First-principles data

According to LDA, a neutral Se-on-As antisite (SeAs) (4-fold site) in Sc2ZrAs2Se2 (Pmmm) (28-atom supercell, referenced to the pure elements) has an energy of formation of -1.43 eV. According to LDA, a (0 0 1)-oriented surface of HfTiO4 (P2_1) (15.1 Å thick film) has a CBM depth below vacuum of 2.29 eV. According to HSE06, a neutral missing Te atom (VTe) (next to 3 Bi and 3 Sb) in a sheet of BiSbTe3 (supercell of 35 atoms) (remark: doubtful) has a CBM depth below vacuum of 4.26 eV. At the GGA-PBE level, HfZr2CN2 (I4mm) shows a C33 of 505.2 GPa and a C44 of 152.9 GPa. According to PET-MAD-S 1.6 (machine-learned potential), NbVP2 (Imm2) has a bulk elastic modulus of 173 GPa. According to PBE+D3(BJ), HgZnS2 (P3m1) has a calculated maximum gap around the Fermi energy of 0.393 eV and a calculated energy gap between occupied and unoccupied states of 0.393 eV. According to TPSS, a (1 1 1)-oriented surface of K2S (Fm-3m) (12.7 Å thick film) has an ionisation energy of 3.17 eV. At the GGA-PBEsol level, a (1 0 0)-oriented surface of löllingite-type RuAs2 (13.6 Å thick film) shows a calculated band gap of 0.00 eV. As measured, bulk RuAs2 (Pnnm) has a band gap of 0.69 eV (powder, temperature-dependent resistivity). According to GGA-PBEsol, Ga2GeSiO7 (Cm) has a cell volume per atom of 10.8 Å³/atom. At the LDA (VWN) level, TaNbTe8 (P422) (remark: doubtful: it includes the strain energy of another functional's geometry) shows an E_mix (ref. NbTe4 and TaTe4, both P4/mcc) of -0.723 meV per atom. At the GGA-PBEsol level, a (11-20)-oriented surface of WSiC2 (P3m1) (4.6 Å thick film) shows a mean nearest-neighbor separation of 1.864 Å, a film thickness (nucleus to nucleus) of 3.244 Å and a minimum interatomic distance of 1.814 Å. According to PET-OMat-S (machine-learned potential), the (100) surface of YNi2B2C (I4/mmm) (5.3 Å film) has a specific surface energy of 2.05 J/m2. According to r²SCAN, neutral interstitial N (N(i)) in Th3Al2 (P4/mbm) (Th-rich limit, 30-atom supercell) has an energy of formation of -2.66 eV. According to HSE06, a (110) film of KF (about 11 Å thick) has a calculated minimum direct band gap of 6.221 eV. According to PET-OMat-S (machine-learned potential), Ge replacing Al (GeAl) in GaAl2Sb2As (Cm) (1 of 10 replaced) has a ΔE_sub of 0.84 eV. According to LDA, Bi replacing Nb (BiNb) (site 1 of 2) in TaNbN2 (P-6m2) (1 of 12 replaced) (remark: doubtful: it includes the strain energy of another functional's geometry) has a ΔE_sub of 7.45 eV.